r2SCAN+rVV10 predicts that V2HgO6 (C2/m, monoclinic) has a shear modulus of 37 GPa and a Young's modulus of 98 GPa.
r2SCAN+rVV10 predicts that TaTlN2 (I-42d, tetragonal) has a net magnetic moment of 0.00 μB/atom.
r2SCAN+U predicts that FeO2H (Pm, monoclinic) has a volume of 12.3 Å³/atom. Measurements on FeO2H (Cmc21) find a volume of 9.32 Å³/atom (diffraction).
r2SCAN gives FeBa2RaO5 (I4/mcm, tetragonal) a density of 6.66 g/cm³, an energy above competing phases of -21 meV/atom and a cohesive energy of 5.19 eV/atom.